Calculated properties

cubic Ir7W in Fm-3m, cubic
functional: rSCAN
computed VBM–CBM gap: 0.0 eV

monoclinic ordered In0.5Al0.5P0.5As0.5 in Cm, monoclinic
functional: PET-OMat-S (machine-learned potential)
enthalpy of formation: -0.4 eV/atom

triclinic ordered In0.5Ga0.5AsO4 in P-1, triclinic
functional: PBEsol
cell volume per atom: 10 A^3/atom

trigonal Al2Ga4AsSb5 in P3m1, trigonal
functional: r2SCAN
remark: without LO-TO splitting
top zone-centre optical mode: 332 cm^-1

tetragonal ZnAt2 in I-42d, tetragonal
functional: PBEsol+SOC
remark: doubtful: it includes the strain energy of another functional's geometry
enthalpy of formation: -0.3 eV/atom

rhombohedral AuFeF6 in R-3, rhombohedral, -1.6% biaxial strain in the (10-10) plane
functional: MACE-MPA-0 (machine-learned potential)
lowest zone-center optical phonon frequency (negative if imaginary): 42.60 cm^-1

La2Zn2PSbO2 in P4mm, +3% uniaxial strain along [100]
functional: LDA
cell volume per atom: 19 A^3/atom

hexagonal NiBaAs in P-6m2, hexagonal
functional: rSCAN
cell volume per atom: 24 A^3/atom

ZrRh3 in Pm-3m, on the lattice of TiRh3
functional: PBEsol
bulk resistivity at room temperature: 8 μΩ cm

Cd3Pt4Li in I4/mmm
functional: r2SCAN+SOC
computed VBM–CBM gap: 0.0 eV

HfRhP in P-62m
functional: PBEsol
B_0: 220 GPa

wurtzite BeO in P63mc, +2% uniaxial strain along [11-20], other dimensions held
functional: PBEsol
computed E_g (direct): 7.284 eV
experiment: unstrained BeO (wurtzite, P63mc): band gap 10.6 eV

tetragonal YBaNO in P4/mmm, tetragonal
functional: HSE06
computed VBM–CBM gap: 0.9 eV

trigonal Mo2WS5Te in P3m1, trigonal
functional: GFN1-xTB (tight binding)
remark: doubtful: it relaxed to a cell whose proportions differ from the given one's by over 8%
lowest zone-center optical phonon frequency (negative if imaginary): 21.10 cm^-1

monoclinic Cu2MgSiS2Se2 in C2, monoclinic
functional: r2SCAN
lattice parameter a: 11.84 angstrom
cell length b: 5.529 angstrom
unit-cell parameter c: 5.542 angstrom
ρ_calc: 4.130 g/cm3
average nearest-neighbor distance: 2.260 angstrom
β (conventional cell): 117.1 °

tetragonal AlReGe in P4/nmm, tetragonal
functional: LAK
remark: doubtful: it includes the strain energy of another functional's geometry
enthalpy of formation: -0.2 eV/atom

cubic Co4MnSc in F-43m, cubic
functional: r2SCAN
cell volume per atom: 13 A^3/atom

tetragonal CuCdOS in P4/nmm, tetragonal, +0.75% biaxial strain in the (100) plane
functional: PBEsol
remark: without LO-TO splitting
top zone-centre optical mode: 580 cm^-1

monoclinic PbLi2GeTeS2Se in Cm, monoclinic
functional: r2SCAN
cell volume per atom: 24 A^3/atom

Ta2Si in P-3m1
functional: PBEsol
D(E) averaged from about 0.2 eV below to about 0.2 eV above E_F: 0.425 states/eV per atom
mean magnitude of the group velocity on the Fermi surface: 5.003 10⁵ m/s

BaMg2AgGa in I4mm
functional: r2SCAN
computed VBM–CBM gap: 0.0 eV

tetragonal Al2GaZr in I4/mmm, tetragonal, at 10 GPa
functional: LDA
cell volume per atom: 16 A^3/atom

c-boron monoarsenide
functional: LDA
computed E_g (direct): 3.305 eV
experiment: smallest direct gap 4.12 eV (298 K, ellipsometry)

cubic In3BN4 in P-43m, cubic
functional: HSE06
computed VBM–CBM gap: 0.8 eV